{"compound": "neptunium trichloride (NpCl3)", "space_group": "P6_3/m, No. 176", "system": "ε_[0001] = +1.5%, uniaxial", "method": "AM05+U", "maximum site-projected spin moment [μB]": 4.043, "energy relative to the unstrained structure [meV per atom]": 0.782, "tension-positive uniaxial stress [GPa]": 0.680}
{"compound": "PNO2F6", "space_group": "C2/m, No. 12", "system": "at 0.5 GPa", "method": "r2SCAN+D3(BJ)", "remark": "doubtful", "harmonic mean of the directional hole effective masses [m0]": 8.367}
{"compound": "Ge3Sn4", "space_group": "P-3m1, No. 164", "method": "DFT-PBEsol", "average volume per atom [A^3/atom]": 24}
{"compound": "InAlS3", "space_group": "P63/mmc", "system": "-2% biaxial strain in the (10-10) plane", "method": "HSE06@PBE", "calculated direct gap E_g,dir [eV]": 2.341}
{"compound": "L12 FePt3", "space_group": "Pm-3m, No. 221", "experimental value": "volume 14.42 Å³/atom (diffraction)", "method": "DFT-PBEsol", "remark": "not the ground state", "average volume per atom [A^3/atom]": 14}
{"compound": "CdZnTe2", "space_group": "P4/mmm, No. 123", "method": "DFT-HSE06", "electronic DOS in a window of about ±0.2 eV centered on the Fermi energy [states/eV per atom]": 0.359, "average electron speed at the Fermi level [10⁵ m/s]": 5.503}
{"compound": "LuMn6Se8", "space_group": "Fm-3m, No. 225", "system": "uniaxially strained by +2% along [111], zero transverse strain", "method": "DFT-PBEsol", "remark": "not the ground state", "magnetic moment per atom [μB/atom]": 1.7}
{"compound": "YSc2InC", "space_group": "P4/mmm, No. 123", "method": "DFT-HSE06", "remark": "without LO-TO splitting", "highest-frequency Γ mode without LO–TO splitting [cm⁻¹]": 466}
{"compound": "Mn2PdNi6", "space_group": "C2/m, No. 12", "method": "SevenNet-0 (machine-learned potential)", "remark": "without LO-TO splitting", "highest-frequency Γ mode without LO–TO splitting [cm⁻¹]": 256}
{"compound": "Ag8In3Sn", "space_group": "R3m, No. 160", "method": "DFT-PBEsol", "average volume per atom [A^3/atom]": 19}
{"compound": "Ru2As3P", "space_group": "Pm, No. 6", "system": "(001)-plane biaxial strain: +1.2%", "method": "DFT-HSE06", "average volume per atom [A^3/atom]": 16}
{"compound": "Sn2Pt3S5Se5", "space_group": "P3m1, No. 156", "system": "at 2 GPa", "method": "r2SCAN+D3(BJ)", "average volume per atom [A^3/atom]": 21}
{"compound": "SrCa7Ni4", "space_group": "P1, No. 1", "method": "DFT-r2SCAN", "electronic DOS in a window of about ±0.4 eV centered on the Fermi energy [states/eV per atom]": 0.786}
{"compound": "Ti5Fe4Rh", "space_group": "P4/mmm, No. 123", "method": "r2SCAN+rVV10", "remark": "doubtful", "magnetic moment per atom [μB/atom]": 0.1}
{"compound": "Cr3Cu", "space_group": "Cmmm, No. 65", "method": "DFT-PBEsol", "average volume per atom [A^3/atom]": 11}
{"compound": "MgLiCuGeSTe3", "space_group": "P1, No. 1", "method": "DFT-HSE06", "volumetric mass density [g/cm³]": 4.505, "average nearest-neighbor distance ⟨d_NN⟩ [Å]": 2.441, "a [Å]": 6.027, "length of lattice vector b [Å]": 6.040, "c [Å]": 7.195, "mean first-shell distance at the Ge site [Å]": 2.274}
{"compound": "Sc2Fe2CoAl", "space_group": "C2/m, No. 12", "system": "(100)-plane biaxial strain: -2%", "method": "DFT-PBEsol", "electronic DOS in a window of about ±0.2 eV centered on the Fermi energy [states/eV per atom]": 0.756, "spin polarisation near the Fermi level [%]": -8.43, "maximum site-projected spin moment [μB]": 1.583, "energy relative to the unstrained structure [meV per atom]": 7.294, "mean in-plane stress (negative in compression) [GPa]": -4.240}
{"compound": "In5BAs6", "space_group": "Pm, No. 6", "system": "(001)-plane biaxial strain: -1%", "method": "DFT-r2SCAN", "reflectivity R(λ = 589 nm) [%]": 37.20, "n(589 nm)": 3.820, "extinction coefficient at 589 nm": 1.048, "n(193 nm)": 1.285, "extinction coefficient at 193 nm": 2.505}
{"compound": "TiAl2", "space_group": "I41/amd", "system": "+2% biaxial strain in the (001) plane", "method": "DFT-PBEsol", "calculated E_gap [eV]": 0.0}
{"compound": "C20H16", "space_group": "P-1, No. 2", "system": "at 4.5 GPa", "method": "HISS", "calculated direct gap E_g,dir [eV]": 3.832, "harmonic mean of the directional hole effective masses [m0]": 2.091}
{"compound": "K2NaGeOF5", "space_group": "I4mm, No. 107", "method": "SevenNet-l3i5 (machine-learned potential)", "remark": "without LO-TO splitting", "highest-frequency Γ mode without LO–TO splitting [cm⁻¹]": 806}
{"compound": "Cd3ZnTe2Se2", "space_group": "Pm, No. 6", "system": "ordered P1 structure with 58% unlike-atom pairs", "method": "DFT-r2SCAN", "harmonic mean of the directional hole effective masses [m0]": 0.234}
{"compound": "double perovskite strontium aluminum tantalate", "space_group": "Fm-3m, No. 225", "method": "DFT-r2SCAN", "median optical transition energy E_med [eV]": 9.713}
{"compound": "ZnInPO", "space_group": "Pmc2_1, No. 26", "system": "uniaxially strained by -2.25% along [100], zero transverse strain", "method": "DFT-r2SCAN", "electronic DOS in a window of about ±0.2 eV centered on the Fermi energy [states/eV per atom]": 0.050, "energy relative to the unstrained structure [meV per atom]": 5.225, "tension-positive uniaxial stress [GPa]": -4.089}
{"compound": "BaPtTeSe6", "space_group": "P312, No. 149", "method": "DFT-PBEsol", "calculated E_gap [eV]": 0.0}
{"compound": "Rb2AgTlF6", "space_group": "C2/m, No. 12", "system": "ε_[100] = -2%, uniaxial", "method": "DFT-r2SCAN", "remark": "doubtful", "harmonic mean of the directional hole effective masses [m0]": 1.929}
{"compound": "Tl2RbAsF6", "space_group": "Fm-3m, No. 225", "system": "at the lattice parameters of Cs2RbAsF6", "method": "DFT-PBEsol", "median optical transition energy E_med [eV]": 7.399}
{"compound": "ZrMoSi", "space_group": "P-62m, No. 189", "method": "optPBE-vdW", "remark": "doubtful: it includes the strain energy of another functional's geometry", "ΔE_f [eV per atom]": -0.6}
{"compound": "NiAuAgSn2", "space_group": "P3m1, No. 156", "method": "DFT-PBEsol", "ΔE_f [eV per atom]": 0.0}
{"compound": "Al5SiS4", "space_group": "I4/m, No. 87", "system": "at 4 GPa", "method": "HSEsol", "electronic DOS in a window of about ±0.2 eV centered on the Fermi energy [states/eV per atom]": 0.218}
{"compound": "HZnOF", "space_group": "Pmn2_1, No. 31", "experimental value": "HZnOF (Pna21): optical gap 3.25 eV (298 K, indirect transition assumed in Tauc analysis, UV-Vis Tauc plot)", "method": "r2SCAN-L", "calculated E_gap [eV]": 2.9}
{"compound": "BaGe2Te3", "space_group": "P-3m1, No. 164", "system": "at the lattice parameters of BaSn2Te3", "method": "B1WC", "calculated E_gap [eV]": 1.5}